Simulation summary

Co4 Fe5 Pd1 (No. 83), -1.6% strain applied along the [110] axis; EAM (force field); total energy per atom referenced to zero strain 0.978 meV atom⁻¹; uniaxial stress (tension positive) -1.654 GPa
B1 zinc monoxide; revPBE; energy relative to wurtzite 65.98 meV atom⁻¹
SnZnSeTe (Pm); DFT-LDA; incompressibility 21 GPa
hexagonal Gd2O3 (P-3m1), -1% biaxial strain in the (0001) plane; r²SCAN; hole effective mass (harmonic mean over directions) 1.018 m_e; highest spin moment of any atom 6.751 Bohr magnetons; total energy per atom referenced to zero strain 2.730 meV atom⁻¹; mean in-plane stress σ$_{∥}$ (positive = tensile) -2.895 GPa
RuNbO4 (Cmmm); MACE-MPA-0 (machine-learned potential) (remark: without LO-TO splitting); top zone-centre optical mode 608 cm⁻¹
Al (Fm-3m); r²SCAN (remark: doubtful); Fermi-surface average of v$_{F}$ 14.84 10⁵ m/s
Ni3 O6 S1 (No. 146); MACE-MPA-0 (machine-learned potential) (remark: not the ground state; without LO-TO splitting); top zone-centre optical mode 717 cm⁻¹
silver indium ditelluride (No. 115); GGA-PBE; atomic volume 34.7 A^3/atom [measured: AgInTe2 (I-42d): volume 33.02 Å³/atom (diffraction)]
Pt1 Si1 Zr1 (No. 62); r²SCAN+D3(BJ); lowest optical phonon frequency at Γ (imaginary shown as negative) 77.95 cm⁻¹
Na4Zn2CS2 (P4/mmm); GGA-PBE; formation enthalpy -0.03 eV per atom
S1 Se1 Ti1, atomically thin sheet; RPBE; formation enthalpy -1.16 eV per atom
Ge1 Hf2 N4 (No. 6); r²SCAN (remark: doubtful); hole effective mass (harmonic mean over directions) 2.059 m_e
zincblende Sn$_{0.5}$Ge$_{0.5}$; PET-OMAD-S (machine-learned potential) (remark: without LO-TO splitting); top zone-centre optical mode 227 cm⁻¹
Ag1 Al4 Co1 Ru2 (No. 166); DFT-LDA; atomic volume 12.9 A^3/atom
Co1 F6 Ti1 (No. 123), ordered P4/mmm structure with 67% unlike-atom pairs; GGA-PBEsol; atomic volume 14.5 A^3/atom
As1 Mg3 P1 (No. 25), biaxially strained by +3% in the (001) plane, cell otherwise fixed; GGA-PBEsol (remark: doubtful); orientationally averaged electronic relative permittivity ε$_{r}$,∞ 8.472
Ge4 S3 Sn1 Te2 (No. 107); PET-OMat-S (machine-learned potential); atomic volume 25.7 A^3/atom
zinc-blende CdS (F-43m); Stillinger-Weber (force field); incompressibility 61 GPa [measured: CdS (P63mc): bulk modulus 60.7 GPa]
CdSc2O4 (Fd-3m); MACE-MPA-0+D3(BJ) (machine-learned potential); Voigt–Reuss–Hill shear modulus 50.91 GPa; E$_{VRH}$ 136.6 GPa; C$_{11}$ 182.1 GPa; C$_{12}$ 125.0 GPa; C$_{44}$ 74.92 GPa; Poisson's ratio ν$_{H}$ in the Hill approximation 0.342
aluminum monophosphide (No. 194); GGA-PBEsol; DOS near E$_{F}$ (about ±0.2 eV) 0.167 states/eV per atom; Fermi-surface average of v$_{F}$ 4.051 10⁵ m/s; energy difference ΔE with respect to the zincblende phase 256.6 meV atom⁻¹
Hf1 S4 W1 (No. 7); GGA-PBE; volumetric mass density 7.069 g/cm3; mean nearest-neighbour distance 2.445 Å; lattice parameter a 6.083 Å; b 6.049 Å; c-axis lattice parameter 6.382 Å; conventional unit-cell parameter β 101.1 °
CaRuO2Se (P4/mmm), at 15 GPa; GGA-PBE; lattice parameter a 3.825 Å; c-axis lattice parameter 4.949 Å; volumetric mass density 5.781 g/cm3; mean nearest-neighbour distance 2.183 Å; shortest Se–neighbor distance in the first coordination shell 2.474 Å; longest Se bond length in the first coordination shell 2.705 Å
TaNb3N4 (P3m1); PET-OMAD-S (machine-learned potential); lowest optical phonon frequency at Γ (imaginary shown as negative) 59.05 cm⁻¹
inverse Heusler Ti$_{2}$CoSi; GGA-PBE; net spin moment 0.75 Bohr magnetons per atom